Calculated properties

| formula | symmetry | case | method | remark | result | expt. |
|---|---|---|---|---|---|---|
| WAlSi | No. 153 | (0001) surface | LDA | - | specific surface energy 2.5 J/m^2 | - |
| BaSrTi2O6 | I4mm | - | r²SCANh | - | calculated smallest direct band-gap energy E_g,dir 3.11 eV; bandgap calculated with spin–orbit coupling (SOC) 3.11 eV; ρ 5.60 g/cm^3; signed distance to the hull of all other phases (positive above) 10 meV per atom | Ba0.5Sr0.5TiO3 (alloy, Pm-3m): optical gap 3.05 eV (film, spin-coated at 5500 rpm on Si(100), annealed 850 C, reflectance Tauc plot); BaSrTi2O6 (alloy, Pm-3m): smallest direct gap 3.96 eV (film, optical transmittance) |
| Ca₂GdO₃ | No. 71 | (105) surface | r²SCAN+rVV10 | - | specific surface energy 0.9 J/m^2 | - |
| CaSiTeO6 | P312 | ion: Mn2+ | r²SCAN+U, scaled to measurement | - | photoluminescence (PL) emission energy of divalent manganese from r2SCAN with a Hubbard U correction 2.372 eV | - |
| Zr₆Cr₇ | No. 166 | - | PBEsol | - | average volume per atom 16 Å^3/atom | - |
| ZnGa₂GeN₄ | No. 121 | (110) surface, against: GaN | band alignment in DD-RSH-CAM (as a correction to r²SCAN+rVV10) | - | DD-RSH-CAM barrier height Φ_e for electrons coming from GaN -0.43 eV; DD-RSH-CAM E_v(GaN) − E_v 0.23 eV; lowest charge-injection barrier Φ_min from GaN at the DD-RSH-CAM level -0.43 eV | - |
| stannite Ag₂CdGeSe₄ | - | - | r2SCAN | - | ρ 5.62 g/cm^3; signed distance to the hull of all other phases (positive above) 10 meV per atom; E_coh 2.97 eV per atom | - |
| Ag₈Cd₁₆Al₇SbS₃₂ | No. 121 | - | r²SCANh | - | net spin moment 0.0 Bohr magnetons per atom | - |
| GaCr₄Te₈ | No. 216 | (100) surface | r2SCAN | on (100), nearest to Cr and Te | r2SCAN energy of CH₄ fragments coadsorbed on neighboring sites 1.99 eV | - |
| strontium monoaluminate (SrAl₂O₄) | No. 4 | (001) surface | r²SCAN+rVV10 | - | specific surface energy 1.4 J/m^2 | - |
| ZnHfN₂ | No. 33 | - | r2SCAN | - | net spin moment 0.0 Bohr magnetons per atom | - |
| CaRu₂O₆ | No. 162 | (10-12) surface | r2SCAN | - | specific surface energy 0.9 J/m^2 | - |